Computed values

Calculations on Cd1 Ge2 Na2 Se6 [Cc] (geometry optimized at the r²SCAN+rVV10 level) with PBE0 yield a calculated band gap of 3.11 eV.

With B3LYP, we obtain for La2ZrS5 [Pnma] (on the r2SCAN structure) a calculated band gap of 2.39 eV.

With r²SCAN, corrected for spin-orbit coupling, we obtain for AgTaO3 (silver tantalate) [R3c] a calculated band gap of 2.28 eV.

Calculations on LaB6 [Pm-3m] with HSE06+D3 yield a calculated band gap of 0.00 eV.

Calculations on AlCl3 (aluminum chloride) [C2/m] with r²SCAN+D3 yield a calculated band gap of 5.84 eV.

Experimentally, MgNb2O6 (Pbcn) has an optical gap of 4.2 eV (single crystal, 15 K, optical absorption edge). With HSE06+D3, we obtain for columbite-type magnesium niobate a calculated band gap of 5.32 eV.

With B3LYP, we obtain for Bi6 Cu3 I1 S10 [Pnma] (remark: it relaxed far from the starting structure) a calculated band gap of 1.59 eV.

Calculations on Ba3MgTa2O9 (barium magnesium tantalate) [P-3m1] (geometry optimized with r2SCAN) with G₀W₀@PBE yield a calculated band gap of 5.22 eV.

Calculations on Ag2 O2 Pd1 [Immm] (geometry optimized with r2SCAN) with G₀W₀@r²SCAN, plus r²SCAN's shift by spin-orbit coupling yield a calculated band gap of 0.89 eV.

In experiments on Hf3N4 (I-43d), the band gap is 1.8 eV (at an unstated temperature, by x-ray absorption and emission). Calculations on cubic Hf3N4 [I-43d] with hybrid DFT (HSE06) yield a calculated band gap of 1.95 eV.

With PBE0, we obtain for K2Si2O5 (potassium disilicate) [Cc] a calculated band gap of 6.85 eV.

Measurements on K1 Sb1 (P21/c) find a band gap of 0.9 eV. Calculations on K1 Sb1 [P21/c] (geometry optimized at the r²SCAN+rVV10 level) with evGW0 yield a calculated band gap of 1.69 eV.

In the lab, BiB3O6 (C2) shows a band gap of 4.55 eV (single crystal). Calculations on α-bismuth triborate with hybrid DFT (HSE06) yield a calculated band gap of 5.42 eV.

When CuInTe2 (I-42d) is measured, the band gap is 0.95 eV (chalcopyrite, 298 K). With BLYP, we obtain for CuInTe2 [I-42d] a calculated band gap of 0.00 eV.

Experiment gives Cd1 S4 Sc2 (Fd-3m) a band gap of 2.3 eV (spinel). With r²SCANh, we obtain for Cd1 S4 Sc2 [Fd-3m] (geometry optimized with r2SCAN) a calculated band gap of 1.98 eV.

Measurements on Ge1 K4 P4 S12 (monoclinic) find a band gap of 3.0 eV (single crystal). Calculations on Ge1 K4 P4 S12 [C2/c] (geometry optimized at the r²SCAN+rVV10 level) with hybrid DFT (HSE06) yield a calculated band gap of 3.16 eV.